face-centered cubic rhodium | DFT-PBEsol | volume 14 Å^3/atom [observed: volume 13.75 Å³/atom (diffraction)]